{"formula": "HfTaSeTe3", "sg": "Pm", "xc": "rVV10", "volume [Å³/atom]": 28}
{"formula": "cubic CsPbBr3", "sg": "Pm-3m", "xc": "r²SCAN", "hole mass (harmonic mean over directions) [m_e]": 0.175, "experimental value": "CsPbBr3 (Pnma): hole mass 0.26 m_e (angle-resolved photoelectron spectroscopy)"}
{"formula": "rhombohedral ZrIrNiSn", "sg": "R3m, rhombohedral", "case": "+2.4% uniaxial strain along [11-20]", "xc": "PBEsol+DMFT", "largest lasting moment of a d shell in the paramagnet [μB]": 0.195, "largest instantaneous moment of a d shell [μB]": 0.974, "mass enhancement of the quasiparticles": 1.326}
{"formula": "monoclinic Cu2AgSn6", "sg": "C2/m, monoclinic", "xc": "LDA", "remark": "doubtful: it includes the strain energy of another functional's geometry", "formation energy [eV/atom]": 0.1}